With DFT (r2SCAN), we obtain for tetragonal LaRu$_2$SiP (space group I4mm) (in the unit cell of SrRu$_2$SiP) a D(E) averaged from about 0.2 eV below to about 0.2 eV above E$_F$ of 0.438 states/eV per atom.
Calculations on orthorhombic TaW$_3$Ir$_2$ (space group Cmmm) with DFT (r2SCAN) yield a D(E) averaged from about 0.2 eV below to about 0.2 eV above E$_F$ of 0.424 states/eV per atom, a modulus of rigidity (Hill average) of 78.92 GPa, an E$_{VRH}$ of 218.6 GPa, a Poisson's ratio (Voigt–Reuss–Hill average) of 0.385, a polycrystalline longitudinal elastic wave velocity v$_l$ of 4.621 km s⁻¹ and a v$_t$ (polycrystal) of 1.999 km s⁻¹.
Calculations on B2 CuZr with DFT (PBEsol) yield a unit-cell edge length a of 3.227 Å, a mass per unit volume of 7.650 g/cm³ and a ⟨d$_{NN}$⟩ of 2.794 Å. In the lab, it shows a = 3.256 Å (reference value quoted for comparison with XRD). In the lab, CuZr (amorphous) shows a density of 7.404 g/cm³.
Calculations on cubic Mg$_4$La$_4$Al$_3$CdIn$_4$ (space group P$\bar{4}$3m) with DFT (PBEsol) (remark: without LO-TO splitting) yield a top zone-centre optical mode of 213 cm-1.
Calculations on L12 CrPt$_3$ (space group Pm$\bar{3}$m) ((110) biaxial strain, ε = +1.5%) with CHGNet 0.3.0 (machine-learned potential) yield a volume of 15 Å3/atom. In the lab, unstrained CrPt3 (Pm-3m) shows a volume of 14.52 Å³/atom (diffraction).
With DFT (PBEsol), we obtain for Al2Zr2Se3S3 (space group Pm) a θ$_D$ from elastic constants of 337.9 K.
With WC, we obtain for SrCdCu2As2 (space group P-3m1) (remark: doubtful: it includes the strain energy of another functional's geometry) a formation energy of -0.4 eV atom⁻¹.
Calculations on orthorhombic Rb$_2$Cu$_2$STe (space group Amm2) (ε_[010] = -1.5%, uniaxial) with DFT (PBEsol) yield an elastic strain energy of 0.690 meV atom⁻¹ and an applied uniaxial stress (σ > 0 for tension) of -0.286 GPa.
With DFT (r2SCAN), we obtain for RhN2 (space group Pnnm) (+1.6% uniaxial strain along [010]) a volume of 9 Å3/atom.
With r2SCAN+D3(BJ), we obtain for triclinic C$_2$H$_{14}$F$_4$O$_5$TeZr (space group P$\bar{1}$) a calculated minimum direct band gap of 4.614 eV.
With RPA@PBEsol, we obtain for ScVFe2C (space group P4/mmm) (remark: doubtful: it includes the strain energy of another functional's geometry) a formation energy of -0.1 eV atom⁻¹.
With mBEEF, we obtain for monoclinic CoPtAl$_2$ (space group P2$_1$) a magnetic moment per atom of 0.3 Bohr magnetons per atom.
Calculations on orthorhombic Pb$_2$SiO$_4$ (space group Pnma) (under 5 GPa pressure) with DFT (r2SCAN) yield a volume of 14 Å3/atom. Measurements on Pb2SiO4 (C2) at ambient pressure find a volume of 16.01 Å³/atom (diffraction).
Calculations on dysprosium iron boride (DyFe₃B₂) (space group P6/mmm, no. 191) with PET-OMat-S (machine-learned potential) yield a volume of 11 Å3/atom.
Calculations on hexagonal In$_2$Bi$_3$Sb (space group P$\bar{6}$m2) with DFT (r2SCAN) (remark: doubtful: the k-mesh, or the interpolation on it, may be too coarse) yield a D(E) averaged from about 0.2 eV below to about 0.2 eV above E$_F$ of 0.538 states/eV per atom.
Calculations on triclinic LiBaBiICl$_5$ (space group P1) with PET-OMat-S (machine-learned potential) yield a formation energy of -1.8 eV atom⁻¹.